DFT results

HfSnPtSe₆ in Cm, no. 8 | r2SCAN+D3(BJ) | mean distance from the Hf site to its 6 nearest neighbours: 2.675 Å
TaRuN₂ in P321, no. 150 | PBEsol | volume: 10.9 Å³ per atom
Cd₄SnS₅ in I4/mmm, no. 139, at 1 GPa | rev-vdW-DF2 | density of states within about 0.2 eV of the Fermi level: 0.114 states/eV per atom
silver orthothiophosphate (Ag₃PS₄) in P4̄3m, no. 215, +1% biaxial strain in the (111) plane | CAM-B3LYP | volume: 22.8 Å³ per atom [measured: unstrained Ag3PS4 (Pmn21): volume 21.32 Å³/atom (diffraction)]
MoTi in Pm-3m | PBEsol (remark: without LO-TO splitting) | top optical phonon: 250 cm⁻¹
WRu₂Cu in Pmmm, no. 47 | PBEsol+DMFT | largest lasting moment of a d shell in the paramagnet: 0.086 μB | largest instantaneous moment of a d shell: 1.515 μB | mass enhancement of the quasiparticles: 1.141
barium aluminum tantalate (Ba₂AlTaO₆) in Fm3̄m, no. 225 | QSGW | calculated band gap: 6.39 eV
Pb₂Ti₃O₈ in C2/m, no. 12, +1.5% biaxial strain in the (010) plane | HSE06 | calculated band gap: 2.99 eV
KTaAs₂ in I4̄2d, no. 122 | HSEsol | calculated smallest direct gap: 1.091 eV
Mg₃HfTi₂Zr₃Pd₃ in Cmm2, no. 35 | r2SCAN | energy of formation: -0.38 eV per atom
MgPd₂Ga in P4/mmm, no. 123 | SevenNet-0 (machine-learned potential) | bulk modulus: 124 GPa
BaPtZn in P6₃/mmc, no. 194, +1% uniaxial strain along [11-20] | PBEsol (remark: without LO-TO splitting) | top optical phonon: 180 cm⁻¹
hafnium triselenide (HfSe₃) in P2₁/m, no. 11, +1.5% uniaxial strain along [010] | optB88-vdW | calculated smallest direct gap: 0.632 eV
Al4SeS3 in Cm | MACE-MPA-0+D3(BJ) (machine-learned potential) | shear modulus (Hill average): 23.07 GPa | Young's modulus (Hill average): 58.51 GPa | Poisson's ratio (Hill average): 0.268
Mg₂STe in P3m1, no. 156, +2.25% biaxial strain in the (0001) plane, other dimensions held | CAM-B3LYP | lowest optical phonon at the zone centre (negative if imaginary): 75.50 cm⁻¹
KNaZn₂P₂ in P4mm, no. 99 | HSE06 (remark: without LO-TO splitting) | top optical phonon: 294 cm⁻¹